When Ni2PtCo (I4/mmm) is calculated with HSE06, the theoretical band gap is 0.00 eV. We ran sX-LDA on Ag on the Mg site (Ag(Mg)) in pyrite-type magnesium dioxide (1-in-16 replacement) and found that its theoretical widest gap near the Fermi level is 3.929 eV, its theoretical gap between filled and empty levels is 1.151 eV, its net spin moment of the cell is 1 μB and its largest spin moment on one atom is 0.429 μB. When MgO2 (Pa-3) is measured, the optical gap is 4.41 eV (nanostructure, UV-Vis absorption). We ran LDA on Zr on the Ti site (Zr(Ti)) in TaTiN (P3m1) (Zr doping level: 25%) and found that its density of states within about 0.4 eV of the Fermi level is 0.363 states/eV per atom. We ran r²SCAN on W2Nb(10-10) (P-3m1) (slab thickness = 7.8 Å) and found that its theoretical band gap is 0.00 eV. When AlNi2Ti(110) (Fm-3m) (slab thickness = 4.1 Å) is calculated with GGA-PBEsol, the density of states within about 0.2 eV of the Fermi level is 1.132 states/eV per atom. When a (0001) slab of Sn2V (thickness: approx. 7 Å) is calculated with TASK, the net magnetic moment is 1.03 μB/atom. When Si on the As site (Si(As)) in a sheet of AsP (1-in-24 replacement) is calculated with r²SCAN, the lattice constant a is 3.436 Å, the lattice constant b is 5.937 Å, the height between the outermost atoms is 1.609 Å, the mean distance from the doped site to its 3 nearest neighbours is 2.307 Å and the change in area per atom is 0.210 %. When Pt3Te2(10-10) (R32) (slab thickness = 7.8 Å) is calculated with SCAN+rVV10, the work function is 4.75 eV. When Sb on the Sc site (Sb(Sc)) in ZrScS (P4/nmm) (1-in-8 replacement) is calculated with r²SCAN, the substitution energy is 1.63 eV. When K on the Ba site (K(Ba)) in cubic perovskite MoBaO3 (Pm-3m) (1-in-8 replacement) is calculated with r2SCAN-L (remark: doubtful: it includes the strain energy of another functional's geometry), the substitution energy is 1.69 eV. When a neutral Al vacancy in Ti4AlSiN2 (P-6m2) (32-atom cell, from the pure elements) is calculated with r²SCAN, the formation energy is 3.36 eV. When InCu3Ag(001) (P-1) (slab thickness = 18.2 Å) is calculated with HSEsol, the theoretical band gap is 0.00 eV. We ran HSE06 on Ga6ZnMg5(001) (Immm) (slab thickness = 19.0 Å) (remark: doubtful: it includes the strain energy of another functional's geometry) and found that its surface energy is 0.68 J/m2. When Pb on the Zn site (Pb(Zn)) in kesterite-type CZGeS (1-in-5 replacement) is calculated with SevenNet-l3i5 (machine-learned potential), the substitution energy is 1.45 eV. When a neutral Ir antisite on the Ru site (Ir(Ru)) (site 1 of 2) in Al4CuIrRu2 (P4/mmm) (32 atoms per supercell) is calculated with r²SCAN, the density of states within about 0.4 eV of the Fermi level is 0.258 states/eV per atom. When a neutral Bi vacancy defect (Vac(Bi)) in BiNaK2 (P6_3/mmc) (32-atom host supercell, chemical potentials taken from the elemental phases) is calculated with WC (remark: doubtful: it includes the strain energy of another functional's geometry), the formation energy is 2.55 eV.